DFT results

| formula | symmetry | case | theory | remark | result | experiment |
|---|---|---|---|---|---|---|
| YFeB | P4/nmm | +3% biaxial strain in the (001) plane | MS1 | - | DOS within ~0.2 eV of EF 0.663 states/eV per atom; degree of spin polarisation around EF -28.60 %; maximum site-projected spin moment 1.133 μB | - |
| Nb4HgC2As | P-6m2, No. 187 | - | PBEsol | - | DOS within ~0.2 eV of EF 0.326 states/eV per atom | - |
| Ta5Nb2 | I4/mmm | -3% biaxial strain in the (001) plane | PBEsol | doubtful: the k-mesh, or the interpolation on it, may be too coarse | DOS within ~0.2 eV of EF 1.337 states/eV per atom | - |
| Ni2CuSn | Ama2 | at 4 GPa | HSE06 | - | DOS within ~0.2 eV of EF 0.363 states/eV per atom | - |
| Pd2CuAl | P4/mmm | - | rMS-RPBEl | - | DOS within ~0.2 eV of EF 0.178 states/eV per atom; Fermi velocity averaged over the Fermi surface 7.085 10⁵ m/s | - |
| PtGe3Ni2Si3 | Amm2, No. 38 | at p = 12 GPa | BLYP | doubtful | DOS within ~0.2 eV of EF 0.360 states/eV per atom | - |
| NbTa2Ge2Si4 | Fmm2, No. 42 | - | HSE06 | - | DOS within ~0.2 eV of EF 0.245 states/eV per atom | - |
| Sc2SbSe | R-3m, No. 166 | (11-20) biaxial strain, ε∥ = -3.6%, ε⊥ = 0 | PBEsol | - | DOS within ~0.2 eV of EF 0.454 states/eV per atom; Fermi velocity averaged over the Fermi surface 5.093 10⁵ m/s; strain energy 37.15 meV per atom; ⟨σ∥⟩ (tension positive) -8.218 GPa | - |
| V3Cr3Ge2 | Pmm2, No. 25 | shear strain of +4.5% between the [010] and [001] directions | SOGGA | - | DOS within ~0.2 eV of EF 0.488 states/eV per atom | - |
| CaCuO2 | Cmmm, No. 65 | +3% (010) biaxial strain | LDA | - | DOS within ~0.2 eV of EF 0.271 states/eV per atom | - |
| Nb2Au | I4/mcm, No. 140 | - | LDA | - | DOS within ~0.2 eV of EF 0.961 states/eV per atom | - |
| CdY2Cu2 | P4/mbm, No. 127 | - | HSE06 | - | DOS within ~0.2 eV of EF 0.735 states/eV per atom | - |
| LuPt5 | P6/mmm | - | SCAN | - | DOS within ~0.2 eV of EF 0.682 states/eV per atom | - |
| Pd2Co3Pt2Ni | I-4m2 | +1.5% biaxial strain in the (100) plane | HSE06 | doubtful: the cells may differ in a second way, such as a distortion that only some of them made, so their differences needn't come from the stated change | DOS within ~0.2 eV of EF 0.291 states/eV per atom | - |
| L10 CoPt | P4/mmm, No. 123 | - | LDA (VWN) | - | DOS within ~0.2 eV of EF 1.146 states/eV per atom; Fermi velocity averaged over the Fermi surface 3.836 10⁵ m/s; degree of spin polarisation around EF -57.50 %; maximum site-projected spin moment 1.786 μB | ordered moment 1.7 μB (for Co, on a powder) |
| CeIrAl4Ga2 | P4/mmm, No. 123 | - | HSE06 | - | DOS within ~0.2 eV of EF 0.356 states/eV per atom | - |
| Hf4Si2GeZn | P-6m2, No. 187 | - | optB88-vdW | - | DOS within ~0.2 eV of EF 0.563 states/eV per atom | - |
| Ti2ZnGa | P4/mmm, No. 123 | +3.6% (001) biaxial strain | HSE06 | - | DOS within ~0.2 eV of EF 0.494 states/eV per atom | - |
| Sc5RuAg4 | P4/mmm | - | SCAN | - | DOS within ~0.2 eV of EF 0.659 states/eV per atom | - |
| Ti2AlC MAX phase | P6_3/mmc, No. 194 | uniaxial strain ε = +2% along [0001] | HSE06 | - | DOS within ~0.2 eV of EF 0.240 states/eV per atom; strain energy 4.988 meV per atom; uniaxial normal stress (compression negative) 5.620 GPa | - |
| Nb5Mn | P4/mmm, No. 123 | uniaxial strain ε = +1% along [100] | LDA | - | DOS within ~0.2 eV of EF 0.969 states/eV per atom | - |
| In2CaGe | Fm-3m | on the lattice of Li2CaGe | OFR2 | - | DOS within ~0.2 eV of EF 0.387 states/eV per atom; Fermi velocity averaged over the Fermi surface 9.735 10⁵ m/s | - |
| Ta2MoSe2Te4 | P3m1, No. 156 | - | OFR2 | - | DOS within ~0.2 eV of EF 0.702 states/eV per atom | - |
| La3Pt2CuIn3 | P-62m, No. 189 | shear strain of +3% between the [0001] and [1-100] directions | GAM | - | DOS within ~0.2 eV of EF 0.637 states/eV per atom; strain energy -14.23 meV per atom; stress in shear 1.559 GPa | - |